| crystal | symmetry | case | method | remark | result | observed |
|---|---|---|---|---|---|---|
| rhombohedral NaScSTe(112̄0) slab | No. 160 | 6.0 Å film | PBE | - | surface energy per unit area 0.58 J m⁻² | - |
| trigonal InGaNSb(112̄0) slab | No. 156 | 5.8 Å film | RPBE+D3 | doubtful: so small a gap may close between the k-points | calculated band-gap energy 0.04 eV | - |
| w-BN | P63mc | - | PET-OMAD-S (machine-learned potential) | - | mean atomic volume 5.9 Å³ per atom | BN (F-43m): volume = 5.91 Å³/atom (diffraction) |
| rhombohedral CaMg₃Te₈ | No. 148 | - | SevenNet-0 (machine-learned potential) | - | compression modulus 36 GPa | - |
| monoclinic Li₂N₂S₃O₃ | No. 5 | - | MACE-MPA-0 (machine-learned potential) | - | compression modulus 22 GPa | - |
| rhombohedral ordered Zr₀.₂Ti₀.₈N | No. 166 | neutral vacant Zr site, 40-atom cell | r2SCAN | - | mean density of states in a window of roughly ±0.4 eV centred on EF 0.365 states/eV per atom | - |
| Ir3Ru | Imm2 | - | LDA | doubtful: it includes the strain energy of another functional's geometry | mixing enthalpy (reference states: Ru and Ir, both in space group P63/mmc) -52.28 meV atom⁻¹ | - |
| cubic LaLu₃N₄ | No. 221 | - | PET-OMat-S+D3(BJ) (machine-learned potential) | - | ΔHf -1.80 eV per atom | - |
| monoclinic Li₂ZnGe₂O₆ | No. 3 | - | rigid-ion Morse (force field) | - | mean atomic volume 14.6 Å³ per atom | - |
| hexagonal ordered Ta₀.₅Nb₀.₅S₂ | No. 194 | - | optB88-vdW | - | mean density of states in a window of roughly ±0.4 eV centred on EF 0.574 states/eV per atom | - |
| NaNO2 | Imm2 | - | PBE+D3(BJ) | - | mean atomic volume 13.5 Å³ per atom | volume = 13.00 Å³/atom (30 K, diffraction) |
| CdHgTe2 | P3m1 | (11-20) surface, 6.9 Å film | PET-MAD-S 1.6 (machine-learned potential) | - | surface energy per unit area 0.23 J m⁻² | - |
| orthorhombic ordered AlAs₀.₇₅Sb₀.₂₅ | No. 25 | neutral Sb interstitial, 32-atom cell | PBEsol | doubtful: the moment doesn't fit the electron count, so bands are partly filled on this k-mesh | total spin moment per cell 0.821 Bohr magnetons; highest spin moment of any atom 0.122 Bohr magnetons | - |
| rock salt gallium(III) nitride(001) slab | No. 225 | 8.5 Å film | r2SCAN+D3(BJ) | - | calculated band-gap energy 0.59 eV | bulk GaN (adamantine): band gap = 3.4 eV (300 K) |
| triclinic InGa₅As₂P₄ | No. 1 | - | PBEsol | - | mh* (harmonic average over directions) 0.197 m0; mixing enthalpy with respect to Cmc21 Ga₃AsP₂ and Cmc21 In₃AsP₂ 7.421 meV atom⁻¹ | - |
| fcc ruthenium metal | - | - | PBEsol | - | mean density of states in a window of roughly ±0.4 eV centred on EF 1.002 states/eV per atom | - |
| monoclinic ordered Sb₂Se₁.₅Te₁.₅ | No. 6 | two-dimensional structure, 1 layer | PBE+D3(BJ) | - | CBM effective mass 0.11 m0 | - |
| Cs4RbF5 | C2/m | (010) surface, 8.5 Å film | PBE | - | surface energy per unit area 0.23 J m⁻² | - |
| monoclinic ZrSnS₄ | No. 10 | - | PET-OMat-S+D3(BJ) (machine-learned potential) | - | mean atomic volume 22.3 Å³ per atom | - |
| hexagonal TaNbCP(112̄0) slab | No. 187 | 8.1 Å film | PBEsol | - | vacuum work function 4.65 eV | - |
| InGa2Al9N12 | P31m | - | PET-MAD-S 1.6 (machine-learned potential) | - | mixing enthalpy with respect to P3m1 GaAl₃N₄ and P3m1 InAl₃N₄ -5.169 meV atom⁻¹ | - |
| NaCl-type sodium bromide(110) slab | - | 12.5 Å film | r2SCAN | doubtful: it includes the strain energy of another functional's geometry | surface energy per unit area 0.32 J m⁻² | NaBr (Fm-3m): surface energy = 0.178 J/m² ((001) face, extrapolated to 0 K, cleavage or contact angle) |
| hexagonal NaBeSb | No. 194 | Al incorporated on the Be sublattice, under -1.6% of biaxial strain in the (0001) plane, 1 in 8 | AM05 | doubtful | total spin moment per cell 0.332 Bohr magnetons; highest spin moment of any atom 0.019 Bohr magnetons | - |
| AsPTe3 | C2/m | sheet, 3 layers | r2SCAN+D3(BJ) | - | ionization energy 4.57 eV | - |
| orthorhombic CoBr₂Cl | No. 63 | - | HSE06 | doubtful: it includes the strain energy of another functional's geometry | mixing enthalpy with respect to P63/mcm CoCl₃ and P63/mcm CoBr₃ -0.986 meV atom⁻¹ | - |
| tetragonal MgPbO₂(100) slab | No. 129 | 9.6 Å film | vdW-DF-cx | - | electron affinity 3.65 eV | - |
| cubic ordered ZnTe₀.₂₅Se₀.₇₅ | No. 215 | - | SevenNet-0 (machine-learned potential) | - | ΔHf -0.65 eV per atom | - |
| orthorhombic Sc₂AlN₃ | No. 36 | - | SevenNet-l3i5 (machine-learned potential) | - | mean atomic volume 12.5 Å³ per atom | - |
| rhombohedral thallium bismuth sulfide (TlBiS₂) | No. 166 | (112̄0) slab, 6.1 Å film | PBEsol | - | surface energy per unit area 0.60 J m⁻² | - |
| monoclinic LiFeTiO₄ | No. 5 | neutral O interstitial, 28-atom cell | PBE0 | - | calculated largest Eg near the Fermi energy 4.095 eV; calculated occupied-unoccupied gap 4.095 eV; total spin moment per cell 0.000 Bohr magnetons; highest spin moment of any atom 4.129 Bohr magnetons | - |
| trigonal ordered Cd₀.₅Hg₀.₅S₀.₅Se₀.₅ | No. 156 | - | PBEsol | - | ω_max(Γ) of the simulation cell 262.4 cm-1 | - |
| monoclinic MoSeTe | No. 11 | two-dimensional structure, 5 layers | r2SCAN+D3(BJ) | - | calculated band-gap energy 0.00 eV | - |